Calculated properties

| crystal | space group | case | method | result | observed |
|---|---|---|---|---|---|
| CrTi$_2$Zr$_2$N$_5$ | Immm, #71 | +3% uniaxial strain along [100] | DFT (PBEsol) | net moment 0.3 μB per atom | - |
| TiO$_2$ (titanium(IV) oxide) | Fd$\bar{3}$m, #227 | +2.25% biaxial strain in the (001) plane | DFT (PBE) | volume 25 Å³ per atom | unstrained TiO2 (P42/mnm): volume = 10.39 Å³/atom (diffraction) |